DFT results

Calculations on AlGaTe3 (Cc, #9) (+1% biaxial strain in the (100) plane) with DFT (PBEsol) yield a calculated lowest direct band-gap energy E_dir of 0.574 eV. Calculations on scheelite-type BaMoO4 with TPSSh yield a calculated lowest direct band-gap energy E_dir of 5.106 eV. Experiment gives it an optical gap of 4.43 eV (at an unstated temperature, by optical absorption, on a single crystal). Calculations on CsTlIn2I4 (P2/m) (+1% uniaxial strain along [010], other dimensions held) with mTASK yield a calculated lowest direct band-gap energy E_dir of 4.058 eV. Calculations on rock-salt SrO (Fm-3m) (-1.6% biaxial strain in the (001) plane) with DD-r2SCANH yield a calculated lowest direct band-gap energy E_dir of 6.107 eV. Experiment gives SrO (Fm-3m) a smallest direct gap of 5.79 eV (at X, at an unstated temperature, by optical measurements, on a single crystal). Calculations on ordered Sc0.4In0.2Al0.4N (C2/m, #12) (+1% biaxial strain in the (001) plane) with mTASK yield a calculated lowest direct band-gap energy E_dir of 3.029 eV. With DFT (LDA), we obtain for ordered Sc0.5In0.5N (Cm, #8) a calculated lowest direct band-gap energy E_dir of 1.554 eV. Calculations on B4 ZnO with DD-PBE0 yield a calculated lowest direct band-gap energy E_dir of 2.421 eV. As measured, it has a band gap of 3.24 eV (powder, diffuse reflectance). Calculations on HgCd2S2Se (R3m) (on the lattice of HgMg2S2Se) with hybrid DFT (HSE06) yield a calculated lowest direct band-gap energy E_dir of 1.101 eV. Calculations on hexagonal ZnTe (P6_3mc, #186) (-1.5% uniaxial strain along [11-20]) with hybrid DFT (HSE06) yield a calculated lowest direct band-gap energy E_dir of 2.206 eV. In the lab, ZnTe (P63mc) shows a band gap of 2.3 eV (nanostructure, micro-photoluminescence of single nanowires at room temperature). Calculations on Cd3Hg3S4Se2 (P3m1) with DFT (r2SCAN) (remark: doubtful: the gap is so narrow that the bands may be crossed or inverted) yield a calculated lowest direct band-gap energy E_dir of 0.083 eV. Calculations on Cu4TiTe4 (I-42m) (+1.5% uniaxial strain along [110]) with HISS+SOC yield a calculated lowest direct band-gap energy E_dir of 1.885 eV. Calculations on wurtzite GaN (P63mc) (+6.75% shear strain between [1-100] and [11-20]) with DFT (LDA) yield a calculated lowest direct band-gap energy E_dir of 1.949 eV. In experiments on unstrained GaN (hexagonal, P63mc), the band gap is 3.44 eV (298 K). Calculations on NaZn2AlS4 (I-42m, #121) with vdW-DF3-opt2 yield a calculated lowest direct band-gap energy E_dir of 2.262 eV. Calculations on In2Te5 (I4/m, #87) (-1.5% biaxial strain in the (001) plane) with hybrid DFT (HSE06) yield a calculated lowest direct band-gap energy E_dir of 1.650 eV, a strain energy Es of 1.477 meV per atom and an average in-plane stress (tensile positive) of -0.471 GPa. With LC-ωPBE, we obtain for Cu2GaBS4 (I-4, #82) (+3% uniaxial strain along [100]) a calculated lowest direct band-gap energy E_dir of 7.716 eV, a strain energy Es of 4.413 meV per atom and a uniaxial tensile stress (negative in compression) of 3.010 GPa. Calculations on SiO2 (Ibam, #72) (-3.6% biaxial strain in the (010) plane, other dimensions held) with DFT (PBEsol) yield a calculated lowest direct band-gap energy E_dir of 5.766 eV. When unstrained SiO2 (P42/mnm) is measured, the optical gap is 8.75 eV (single crystal, 290 K, optical absorption threshold). Calculations on NaRb2TlCl6 (R-3, #148) with hybrid DFT (HSE06) yield a calculated lowest direct band-gap energy E_dir of 3.328 eV. With revM11, we obtain for ordered CdBeS0.5Te1.5 (P3m1, #156) a calculated lowest direct band-gap energy E_dir of 5.578 eV. Calculations on beta-Cu2HgI4 (I-42m) (-1.5% uniaxial strain along [001]) with RS-DDH yield a calculated lowest direct band-gap energy E_dir of 2.100 eV. Experiment gives Cu2HgI4 (I-42m) a band gap of 1.96 eV (film, optical measurement). With HSE06+D3(BJ), we obtain for SbN9 (R-3, #148) (at 2 GPa) a calculated lowest direct band-gap energy E_dir of 3.553 eV. With DFT (LDA), we obtain for TiPtSi (F-43m, #216) (+3% biaxial strain in the (110) plane) a calculated lowest direct band-gap energy E_dir of 1.210 eV. Calculations on Mg2FeH6 (Fm-3m, #225) with B3LYP yield a calculated lowest direct band-gap energy E_dir of 4.583 eV. Calculations on SrZrF6 (Fm-3m, #225) with B3LYP yield a calculated lowest direct band-gap energy E_dir of 9.531 eV. Calculations on ordered Cs0.5Rb0.5BiS2 (C2, #5) (+2.4% shear strain between [100] and [010]) with MS1 yield a calculated lowest direct band-gap energy E_dir of 2.244 eV. With hybrid DFT (HSE06), we obtain for MgAu2SnTe4 (I-4, #82) a calculated lowest direct band-gap energy E_dir of 0.243 eV. With DD-RSH-CAM, we obtain for Pb2CdI6 (P-31m, #162) (-2.25% biaxial strain in the (0001) plane) a calculated lowest direct band-gap energy E_dir of 3.853 eV. Calculations on ordered SnS0.4Se0.4Te0.2 (R3m, #160) (+2.4% biaxial strain in the (10-10) plane, other dimensions held) with GW (G₀W₀@r2SCAN) (remark: doubtful: the cells may differ in a second way, such as a distortion that only some of them made, so their differences needn't come from the stated change) yield a calculated lowest direct band-gap energy E_dir of 0.393 eV. With B3PW91, we obtain for Rb2GeF4Br2 (I4/mmm, #139) (+0.75% biaxial strain in the (100) plane) a calculated lowest direct band-gap energy E_dir of 5.765 eV. Calculations on ordered Bi2Te0.5Se2.5 (Cm, #8) with HSE06+D3(BJ) yield a calculated lowest direct band-gap energy E_dir of 0.447 eV. Calculations on NaICl2 (C2/c, #15) with WC yield a calculated lowest direct band-gap energy E_dir of 1.668 eV. Calculations on KNaMg2Si4O10F2 (C2/m) (-4.5% uniaxial strain along [100]) with r2SCAN+D3(BJ) yield a calculated lowest direct band-gap energy E_dir of 6.129 eV. Calculations on Ta2O5 (Cmmm, #65) (+3.6% biaxial strain in the (100) plane, other dimensions held) with MVS yield a calculated lowest direct band-gap energy E_dir of 3.316 eV. In experiments on unstrained Ta2O5 (Amm2), the band gap is 4.0 eV (powder, diffuse reflectance).